crystal & space group & functional & volume per atom [Å³/atom] & observed \\
\hline
cubic Fr₂AgPuBr₆ & Fm3̄m, No. 225 & r2SCAN+U & 37.5 & - \\
tetragonal Ag₆MgS₄ & P4₂/nmc, No. 137 & DFT-r2SCAN & 21.6 & - \\
hexagonal Sc₂RhGa₃ & P6₃/mmc, No. 194 & DFT-r2SCAN & 16.6 & - \\
monoclinic Ca₂ZrVO₆ & C2/m, No. 12 & r2SCAN+U & 11.9 & - \\
Au5Zn6Ga & Cmmm & DFT-r2SCAN & 15.7 & - \\
monoclinic RaSr(O₂)₂ & C2/m, No. 12 & DFT-r2SCAN & 16.9 & - \\
rhombohedral BaAgGa₂ & R3̄m, No. 166 & DFT-r2SCAN & 26.1 & - \\
orthorhombic Tm₃O₄Cl & Cmcm, No. 63 & DFT-r2SCAN & 16.0 & - \\
rhombohedral Zr₄C₂Se & R3̄m, No. 166 & DFT-r2SCAN & 17.0 & - \\
trigonal Cs₃BaMg₂H₉ & P3̄m1, No. 164 & DFT-r2SCAN & 18.1 & - \\
cubic CuSc₅Te₈ & F4̄3m, No. 216 & r2SCAN+rVV10 & 30.2 & - \\
Ba3IrO6 & C2/m & DFT-r2SCAN & 16.8 & - \\
tetragonal Cs₂EuAt₄ & I4/mmm, No. 139 & r2SCAN+rVV10 & 57.1 & - \\
La2Tc2Cl & P63/mmc & r2SCAN+rVV10 & 25.2 & - \\
V6Cr5Ge & Immm & DFT-r2SCAN & 12.9 & - \\
monoclinic K₂NaIn₃I₆ & C2/m, No. 12 & r2SCAN+rVV10 & 40.6 & - \\
orthorhombic Fe₃Rh₂Pt₃ & Immm, No. 71 & DFT-r2SCAN & 14.0 & - \\
tetragonal Y₁₂Fe₂In₃ & I4/mmm, No. 139 & DFT-r2SCAN & 28.2 & - \\
rhombohedral CaAl₃ & R3̄m, No. 166 & DFT-r2SCAN & 20.3 & - \\
trigonal KPbVCl₆ & P312, No. 149 & r2SCAN+U+rVV10 & 29.3 & - \\
RbAgCeCl6 & P-31c & r2SCAN+rVV10 & 32.6 & - \\
hexagonal BaCu(CO₃)F₂ & P6₃/m, No. 176 & r2SCAN+U & 12.4 & BaCu(CO3)F2 (Pbcm): volume 12.48 Å³/atom (diffraction) \\
tetragonal Y₂Co₃CuGe₄ & P4̄m2, No. 115 & DFT-r2SCAN & 15.9 & - \\
rhombohedral La₄Ir₂Se & R3̄m, No. 166 & r2SCAN+rVV10 & 29.9 & - \\